| Formula | Space group | System | measured | Functional | Remark | Result |
|---|---|---|---|---|---|---|
| Ba2AlGaSn2H2 | P3m1, #156 | uniaxially strained by +1.5% along [0001] | - | HSE | - | calculated Eg (direct) 1.033 eV |
| C14H4O12 | P-1, #2 | - | - | evGW@r²SCAN | - | calculated Eg (direct) 5.205 eV |
| RbSeO2F | P21/m, #11 | - | - | GGA-PBEsol | - | calculated Eg (direct) 3.320 eV |
| Ga3Al5Sb7As | R3m, #160 | - | - | HSE | - | calculated Eg (direct) 0.812 eV |
| GaNbF8 | Cmmm, #65 | - | - | DD-RSH-CAM | - | calculated Eg (direct) 9.041 eV; median optical excitation energy 16.92 eV |
| Tl2PbBr4 | C2/m, #12 | uniaxially strained by -1.2% along [100] | - | GLLB-SC | - | calculated Eg (direct) 3.966 eV |
| PbS2 (lead disulfide) | P63mc, #186 | - | - | HSE12s | - | calculated Eg (direct) 0.956 eV; hole conductivity effective mass (directional harmonic mean) 1.097 m_0 |
| BiAsTe | Pnma, #62 | - | - | r²SCAN+D3(BJ) | - | calculated Eg (direct) 0.459 eV |
| Ag2HfSO6 | Fm-3m, #225 | - | - | r²SCANh | - | calculated Eg (direct) 3.950 eV |
| CuBC4N4 (copper(I) tetracyanoborate) | P-43m, #215 | (110) in-plane biaxial strain of -2% | - | B3LYP | doubtful: the step to a band edge, which was taken from another method's bands, may not hold here | calculated Eg (direct) 5.258 eV |
| N (elemental nitrogen) | P42/mnm, #136 | under 2 GPa | N2 (Pa-3): optical gap 8.5 eV (film, 6 K, VUV absorption) | DD-PBE0 | - | calculated Eg (direct) 13.17 eV |
| C2H6Se6 | P21/c, #14 | under 2 GPa | - | HSE06+D3(BJ) | - | calculated Eg (direct) 0.493 eV |
| MoF6 (molybdenum(VI) fluoride) | Pnma, #62 | +1.5% axial strain along [001] at fixed cross-section | - | GW (G0W0 from r²SCAN) | - | calculated Eg (direct) 7.644 eV |
| 2H-MoTe2 | P63/mmc | +3% shear strain between [11-20] and [0001] | MoTe2 (P63/mmc): smallest direct gap 1.06 eV (roughly, as the A exciton's energy, at an unstated temperature, by spectroscopic ellipsometry, on exfoliated multilayer flakes) | DD-r²SCANH | - | calculated Eg (direct) 1.309 eV |
| InB3P3As | Cm | +1% biaxial strain in the (001) plane | - | WC | doubtful: the gap is so narrow that the bands may be crossed or inverted | calculated Eg (direct) 0.294 eV |
| RbCd4P2Sb | R-3m | on the lattice of RbCd4P2As | - | HSE | - | calculated Eg (direct) 0.514 eV |